First-principles data

DFT (r2SCAN) gives hexagonal K3YSi2O7 in P63/mmc, no. 194 a pressure coefficient of the band gap dE_g/dP of 18.4 meV/GPa, a calculated dE_g/d ln V of -1.83 eV, a calculated slope of the minimum direct gap vs. ln(V/V_0) of -1.83 eV and a modulus of hydrostatic compression of 99.7 GPa. DFT (r2SCAN) predicts that tetragonal spinel zinc orthogermanate has a pressure coefficient of the band gap dE_g/dP of 34.4 meV/GPa, a calculated dE_g/d ln V of -6.44 eV, a calculated slope of the minimum direct gap vs. ln(V/V_0) of -6.27 eV and a modulus of hydrostatic compression of 187 GPa. In the lab, Zn2GeO4 (R-3) shows a bulk modulus of 117.8 GPa (powder, 295 K, synchrotron X-ray diffraction in a diamond anvil cell). r²SCAN+rVV10 gives triclinic BaBi2F12 in P-1, no. 2 a pressure coefficient of the band gap dE_g/dP of -45.9 meV/GPa, a calculated dE_g/d ln V of 1.33 eV, a calculated slope of the minimum direct gap vs. ln(V/V_0) of 1.28 eV and a modulus of hydrostatic compression of 29.1 GPa. DFT (r2SCAN) gives rhombohedral Ag3SeF in R3, no. 146 a pressure coefficient of the band gap dE_g/dP of -2.9 meV/GPa, a calculated dE_g/d ln V of 0.12 eV, a calculated slope of the minimum direct gap vs. ln(V/V_0) of -2.79 eV and a modulus of hydrostatic compression of 41.0 GPa. DFT (r2SCAN) gives orthorhombic rubidium triborate (RbB3O5) in P212121, no. 19 a pressure coefficient of the band gap dE_g/dP of 250 meV/GPa, a calculated dE_g/d ln V of -6.04 eV, a calculated slope of the minimum direct gap vs. ln(V/V_0) of -5.71 eV and a modulus of hydrostatic compression of 24.2 GPa. DFT (r2SCAN) gives rhombohedral Li7Cu2N3 in R-3m, no. 166 a pressure coefficient of the band gap dE_g/dP of -19.2 meV/GPa, a calculated dE_g/d ln V of 1.28 eV, a calculated slope of the minimum direct gap vs. ln(V/V_0) of 0.80 eV and a modulus of hydrostatic compression of 66.8 GPa. DFT (r2SCAN) gives Sr2P2O7 in C2/m a pressure coefficient of the band gap dE_g/dP of 49.0 meV/GPa, a calculated dE_g/d ln V of -4.00 eV, a calculated slope of the minimum direct gap vs. ln(V/V_0) of -4.72 eV and a modulus of hydrostatic compression of 81.6 GPa. DFT (r2SCAN) gives orthorhombic BaTm2O4 in Pnma, no. 62 (remark: 4f levels left out) a pressure coefficient of the band gap dE_g/dP of 3.5 meV/GPa, a calculated dE_g/d ln V of -0.48 eV, a calculated slope of the minimum direct gap vs. ln(V/V_0) of -0.48 eV and a modulus of hydrostatic compression of 135 GPa. r²SCAN+U predicts that trigonal BaCaCoF6 in P-31c, no. 163 has a pressure coefficient of the band gap dE_g/dP of -15.0 meV/GPa, a calculated dE_g/d ln V of 0.86 eV, a calculated slope of the minimum direct gap vs. ln(V/V_0) of 0.75 eV, a log-log slope of magnetic moment versus volume of -0.01 and a modulus of hydrostatic compression of 57.6 GPa. r²SCAN+U gives monoclinic YNiF5 in C2/c, no. 15 a pressure coefficient of the band gap dE_g/dP of 13.4 meV/GPa, a calculated dE_g/d ln V of -1.33 eV, a calculated slope of the minimum direct gap vs. ln(V/V_0) of -1.40 eV, a log-log slope of magnetic moment versus volume of 0.01 and a modulus of hydrostatic compression of 99.3 GPa. r²SCAN+rVV10 predicts that rhombohedral CaMgAsBr in R-3m, no. 166 has a pressure coefficient of the band gap dE_g/dP of -17.7 meV/GPa, a calculated dE_g/d ln V of 0.47 eV, a calculated slope of the minimum direct gap vs. ln(V/V_0) of 0.10 eV and a modulus of hydrostatic compression of 26.5 GPa. DFT (r2SCAN) predicts that BaGa2SiO6 in C2/c has a pressure coefficient of the band gap dE_g/dP of 16.7 meV/GPa, a calculated dE_g/d ln V of -1.20 eV, a calculated slope of the minimum direct gap vs. ln(V/V_0) of -1.66 eV and a modulus of hydrostatic compression of 71.9 GPa. DFT (r2SCAN) gives fluor-topaz (Al2SiO4F2) a pressure coefficient of the band gap dE_g/dP of 57.0 meV/GPa, a calculated dE_g/d ln V of -9.32 eV, a calculated slope of the minimum direct gap vs. ln(V/V_0) of -9.32 eV and a modulus of hydrostatic compression of 164 GPa. In experiments on it, the bulk modulus is 170.1 GPa (topaz, single crystal, 293 K, Reuss value from single-crystal elastic constants). DFT (r2SCAN) gives orthorhombic dirubidium peroxide (Rb2O2) in Immm, no. 71 a pressure coefficient of the band gap dE_g/dP of 80.7 meV/GPa, a calculated dE_g/d ln V of -2.38 eV, a calculated slope of the minimum direct gap vs. ln(V/V_0) of -2.70 eV and a modulus of hydrostatic compression of 29.4 GPa. DFT (r2SCAN) gives ZnSe in P63mc a pressure coefficient of the band gap dE_g/dP of 65.8 meV/GPa, a calculated dE_g/d ln V of -4.29 eV, a calculated slope of the minimum direct gap vs. ln(V/V_0) of -4.29 eV and a modulus of hydrostatic compression of 65.2 GPa. Experimentally, ZnSe (F-43m) has a pressure slope of the gap of 72 meV/GPa. Experimentally, ZnSe (zincblende, F-43m) has a bulk modulus of 62.4 GPa. DFT (r2SCAN) predicts that c-sodium tetrathiophosphate has a pressure coefficient of the band gap dE_g/dP of -59.8 meV/GPa, a calculated dE_g/d ln V of 1.60 eV, a calculated slope of the minimum direct gap vs. ln(V/V_0) of 1.60 eV and a modulus of hydrostatic compression of 26.8 GPa. r²SCAN+rVV10 predicts that RbK5As2 in P3m1 has a pressure coefficient of the band gap dE_g/dP of 85.9 meV/GPa, a calculated dE_g/d ln V of -1.30 eV, a calculated slope of the minimum direct gap vs. ln(V/V_0) of -1.91 eV and a modulus of hydrostatic compression of 15.2 GPa. r²SCAN+U gives tetragonal AlCrIrO6 in P42nm, no. 102 a pressure coefficient of the band gap dE_g/dP of -3.3 meV/GPa, a calculated dE_g/d ln V of 0.79 eV, a calculated slope of the minimum direct gap vs. ln(V/V_0) of 0.76 eV, a log-log slope of magnetic moment versus volume of 1.14 and a modulus of hydrostatic compression of 241 GPa. r²SCAN+rVV10 predicts that triclinic C10H10BrO5P in P-1, no. 2 has a pressure coefficient of the band gap dE_g/dP of -68.0 meV/GPa, a calculated dE_g/d ln V of 0.92 eV, a calculated slope of the minimum direct gap vs. ln(V/V_0) of 0.75 eV and a modulus of hydrostatic compression of 13.6 GPa. DFT (r2SCAN) predicts that triclinic CaNbO4 in P-1, no. 2 has a pressure coefficient of the band gap dE_g/dP of -6.5 meV/GPa, a calculated dE_g/d ln V of 0.57 eV, a calculated slope of the minimum direct gap vs. ln(V/V_0) of -0.29 eV and a modulus of hydrostatic compression of 87.0 GPa. r²SCAN+rVV10 predicts that NH4Al(BH4)4 in Fddd has a pressure coefficient of the band gap dE_g/dP of -220 meV/GPa, a calculated dE_g/d ln V of 2.30 eV and a modulus of hydrostatic compression of 10.5 GPa. r²SCAN+rVV10 predicts that tetragonal MgHg2CdTe4 in I-42m, no. 121 has a pressure coefficient of the band gap dE_g/dP of 71.0 meV/GPa, a calculated dE_g/d ln V of -2.96 eV, a calculated slope of the minimum direct gap vs. ln(V/V_0) of -2.96 eV and a modulus of hydrostatic compression of 41.7 GPa. DFT (r2SCAN) predicts that K2TiSi6O15 in P-1 has a pressure coefficient of the band gap dE_g/dP of 49.8 meV/GPa, a calculated dE_g/d ln V of -3.33 eV, a calculated slope of the minimum direct gap vs. ln(V/V_0) of -3.17 eV and a modulus of hydrostatic compression of 66.9 GPa. r²SCAN+U predicts that CsMnF4 in P4/n has a pressure coefficient of the band gap dE_g/dP of -89.0 meV/GPa, a calculated dE_g/d ln V of 3.67 eV, a calculated slope of the minimum direct gap vs. ln(V/V_0) of 3.55 eV, a log-log slope of magnetic moment versus volume of 0.04 and a modulus of hydrostatic compression of 41.2 GPa. Experiment gives CsMnF4 (P4/n) a bulk modulus of 25 GPa (powder, 295 K, energy-dispersive X-ray diffraction under pressure).